Calculated properties

[HSE06] Mn2SiO4 [Pnma]: calculated lowest direct bandgap = 3.78 eV, mass per unit volume = 4.13 g/cm3, formation energy with respect to competing phases = -25 meV per atom [experiment: density 4.05 g/cm³]
[HSE06] CsZr2V3O12 [P213]: calculated lowest direct bandgap = 4.56 eV
[r²SCAN] triclinic Li6Ca3MgP2N8 [P1]: calculated lowest direct bandgap = 3.45 eV
[r²SCAN] orthorhombic Th2ZrO6 [Immm]: calculated lowest direct bandgap = 4.16 eV, calculated E_gap with SO coupling = 4.06 eV
[HSEsol] hexagonal CsPrS2 [P6_3/mmc] (remark: 4f levels left out): calculated lowest direct bandgap = 3.36 eV
[r2SCANh] triclinic Ag24PoS7Br8 [P-1]: calculated lowest direct bandgap = 1.05 eV, mass per unit volume = 6.53 g/cm3, formation energy with respect to competing phases = 40 meV per atom
[HSE06] orthorhombic RbScF4 [Cmcm]: calculated lowest direct bandgap = 8.69 eV
[HSE06] BaYCuS3 [Cmcm]: calculated lowest direct bandgap = 2.37 eV
[HSE06] AcSBr [P21/c]: calculated lowest direct bandgap = 4.21 eV, calculated E_gap with SO coupling = 4.13 eV
[HSE06] orthorhombic Tl2TiO5 [Pnma]: calculated lowest direct bandgap = 1.58 eV, calculated E_gap with SO coupling = 1.37 eV
[HSE06] Lu6Y4Te15 [C2/m]: calculated lowest direct bandgap = 1.79 eV, calculated E_gap with SO coupling = 0.90 eV
[HSE06] rhombohedral SrO [R-3m]: calculated lowest direct bandgap = 4.73 eV, calculated E_gap with SO coupling = 4.62 eV [experiment: SrO (Fm-3m): band gap 5.7 eV; SrO (NaCl type, Fm-3m): smallest direct gap 5.79 eV (single crystal, 2 K, direct gap at X point)]
[HSE06] tetragonal Cu2RhGeSe4 [I-42m]: calculated lowest direct bandgap = 0.74 eV, mass per unit volume = 5.80 g/cm3, formation energy with respect to competing phases = 173 meV per atom
[HSE06] Mg6PtO8 [Cmcm]: calculated lowest direct bandgap = 4.46 eV, mass per unit volume = 5.19 g/cm3, formation energy with respect to competing phases = 15 meV per atom
[HSE06] hexagonal Ba5Ru2O10 [P6_3/mmc]: calculated lowest direct bandgap = 2.34 eV
[HSE06] monoclinic CsSbSe2 [P2_1/c]: calculated lowest direct bandgap = 2.33 eV, calculated E_gap with SO coupling = 2.26 eV
[B3LYP] triclinic Te20O41 [P1]: calculated lowest direct bandgap = 4.65 eV, mass per unit volume = 4.90 g/cm3
[HSE06] LiCu2TaS4 [P-42m]: calculated lowest direct bandgap = 3.29 eV, calculated E_gap with SO coupling = 2.85 eV
[HSE06] triclinic Y2Ni2O7 [P-1]: calculated lowest direct bandgap = 0.88 eV
[HSE06] orthorhombic Al5As3Se3 [Pmc2_1]: calculated lowest direct bandgap = 3.10 eV
[HSE06] rhombohedral CsNdTe2 [R-3m] (remark: 4f levels left out): calculated lowest direct bandgap = 2.71 eV, calculated E_gap with SO coupling = 1.67 eV
[HSE06] Gd2S3 [Pnma]: calculated lowest direct bandgap = 1.35 eV, mass per unit volume = 6.14 g/cm3 [experiment: density 6.15 g/cm³ (orthorhombic)]
[HSE06+D3] triclinic Au4Sb4P8IF47 [P1]: calculated lowest direct bandgap = 4.07 eV, calculated E_gap with SO coupling = 3.96 eV, mass per unit volume = 3.92 g/cm3
[HSE06] monoclinic SrGa4O7 [C2/c]: calculated lowest direct bandgap = 4.35 eV, calculated E_gap with SO coupling = 4.35 eV, mass per unit volume = 4.63 g/cm3, formation energy with respect to competing phases = -17 meV per atom